{"formula": "GeSi3", "sg": "C2", "case": "-3% biaxial strain in the (001) plane", "xc": "Tersoff (force field)", "lowest optical phonon frequency at Γ (imaginary shown as negative) [cm-1]": 151.3}
{"formula": "Ge1 Hf1 Si1 Zr1", "sg": "No. 6", "xc": "PBEsol", "average Zr-site bond length (12 nearest neighbors) [Å]": 3.039}
{"formula": "As2 Bi2 Na1 Sc1", "sg": "No. 25", "xc": "PBE", "formation enthalpy [eV/atom]": -0.39}
{"formula": "Pb4Nb2O9", "sg": "P-3m1", "xc": "PBE", "hole conductivity effective mass (directional harmonic mean) [mₑ]": 1.535}
{"formula": "NiAs-type IrSn", "case": "+4.5% uniaxial strain along [1-100], other dimensions held", "xc": "PET-OMat-S (machine-learned potential)", "strain energy [meV atom⁻¹]": 21.66, "longitudinal stress in uniaxial tension (+) or compression (−) [GPa]": 7.577}
{"formula": "Ga3 In1 O6", "sg": "No. 8", "case": "-2% uniaxial strain along [100]", "xc": "PBEsol", "calculated min. direct gap [eV]": 1.660, "lab value": "In0.5Ga1.5O3 (alloy, monoclinic beta-Ga2O3 type (dominant), C2/m): band gap = 4.55 eV (film)"}
{"formula": "TiAl (titanium aluminide)", "sg": "No. 187", "xc": "LDA", "atomic volume [Å³ per atom]": 15.8}
{"formula": "WSe₃ (tungsten triselenide)", "sg": "No. 14", "xc": "PBE", "Se-site bond distance averaged over the first neighbor shell [Å]": 2.424}